We ran PBEsol on InKSe2 [I-42d] and found that its calculated minimum direct band gap is 1.333 eV. Experimentally, InKSe2 (C2/c) has a band gap of 2.71 eV (film, UV/visible spectroscopy).